| compound | symmetry | system | theory | atomic volume [Å3/atom] | experiment |
|---|---|---|---|---|---|
| Re₈V | I4/mmm | - | DFT-PBEsol | 14.5 | - |
| lithium gallium nitride | Ia3̄ | (110) plane strained biaxially by -3% | DFT-r2SCAN | 8.7 | unstrained Li3GaN2 (Ia-3): volume = 9.20 Å³/atom (diffraction) |
| Ni₆Nb₇ mu phase | - | uniaxially strained by +2% along [11̄00] | DFT-r2SCAN | 14.4 | - |
| χ-Co₃W | - | - | EAM (force field) | 12.1 | volume = 11.69 Å³/atom (diffraction) |
| MnCd₃S₂Se₂ | R3̄m | - | MACE-MPA-0 (machine-learned potential) | 21.5 | - |
| V4Mo3Ni | P4/mmm | - | DFT-PBEsol | 13.5 | - |
| niobium(IV) fluoride | I4/mmm | - | DFT (LDA) | 12.0 | - |
| TiMn4Mo | F-43m | - | DFT-PBEsol | 12.1 | - |
| ZnBaSb₂ | P4/nmm | (001) plane strained biaxially by +1.6% | HSE12s | 31.0 | - |
| AlGaSe₂ | I4/mcm | - | DFT-PBEsol | 22.3 | - |
| ZrSrTeO₆ | P312 | - | DFT-HSE06 | 14.9 | - |
| Al₇Ni₂Nb₂Ta | Cm | - | SevenNet-0 (machine-learned potential) | 15.3 | - |